Computed values

| Compound | Space group | System | Method | Remark | Result | experimental value |
|---|---|---|---|---|---|---|
| Zr4CoRh | P4/nmm | 2 + 2 superlattice | SOGGA | - | density of states within about 0.4 eV of the Fermi level 1.019 states/eV per atom; spin polarisation near the Fermi level -5.05 %; largest spin moment on one atom 0.800 μB | - |
| GaPdNiSrSi | Pma2 | (2,2) superlattice | r2SCAN | - | formation energy -0.63 eV/atom | - |
| TaTiW2 | P4/mmm | 1 + 1 superlattice | PBEsol | doubtful: two programs disagree under PBEsol | refractive index at 589 nm 2.821; extinction coefficient at 589 nm 2.975 | - |
| InCuAuCo | P4_2/mmc | - | HSE06 | not the ground state; doubtful | density of states within about 0.4 eV of the Fermi level 0.385 states/eV per atom | - |
| Ir4WV | P2/c | (2,2) superlattice | r2SCAN | - | density of states within about 0.4 eV of the Fermi level 0.859 states/eV per atom | - |
| Ir2Ni4Al2C | P4/mmm | - | LDA | - | volume 11.4 Å³/atom | - |
| Ti2TaWMo2Co2 | Pmm2 | 1 + 1 superlattice | PBEsol | - | magnetic moment 0.16 μB/atom | - |
| In3AgSbAsSe2 | Pmm2 | (1,1) superlattice | HSE06 | - | theoretical band gap 0.25 eV | - |
| PtIrFeCr | Pmm2 | (1,1) superlattice | PBEsol | not the ground state; doubtful | magnetic moment 0.36 μB/atom | - |
| Nb2NaLiSe6 | Amm2 | - | AM05 | - | hole mass (harmonic mean over directions) 0.763 m_e | - |
| TaAlSi | Pmn21 | 2 + 2 superlattice | PBEsol | - | formation energy -0.28 eV/atom | - |
| L12 MnNi3 | - | - | r2SCAN | - | magnetic moment 1.37 μB/atom | saturation moment per atom 1.1 μB (Cu3Au type, 0 K, ordered state) |
| Al2SbAs | Cmmm | (1,1) superlattice | PET-OMAD-S (machine-learned potential) | - | bulk modulus 53 GPa | - |
| Al2Ni3Co | Cm | - | PET-OMat-S (machine-learned potential) | - | bulk modulus 161 GPa | - |
| GaIn3Te2S2 | Pm | - | HSE06 | - | theoretical band gap 1.44 eV | - |
| Po3Bi2 | - | 2D slab, 2L, θ = 180°, Po aligned over a deeper Po atom | HSE06+D3 | - | ionization potential 4.88 eV | - |
| CsAuS2 | P4/mbm | - | MS1 | doubtful: it includes the strain energy of another functional's geometry | formation energy -0.67 eV/atom | - |
| CuMn | Pmma | (2,2) superlattice | vdW-DF-C09 | - | density of states within about 0.4 eV of the Fermi level 0.943 states/eV per atom | - |
| CdTi2 | I4/mmm | - | r2SCAN | - | theoretical band gap 0.00 eV | - |
| Ga2B2P3Sb | P3m1 | - | PBEsol | - | formation energy -0.02 eV/atom | - |
| Cu4AgCoTa2 | P2_1/m | (2,2) superlattice | r2SCAN | - | density of states within about 0.4 eV of the Fermi level 0.505 states/eV per atom | - |
| MgCa2H6 | P-3m1 | - | LDA | - | formation energy -0.58 eV/atom | - |
| Mg2PN3 | Cmc21 | - | r2SCAN | - | onset of strong absorption (10 per μm) 5.681 eV; reflectance at 589 nm 11.51 %; refractive index at 589 nm 2.027; extinction coefficient at 589 nm 0.000; refractive index at 193 nm 2.694; extinction coefficient at 193 nm 0.497 | - |
| Pt3Nb | I4/mmm | - | r²SCAN+D3(BJ) | - | volume 15.4 Å³/atom | Pt3Nb (P21/m): volume 15.35 Å³/atom (diffraction) |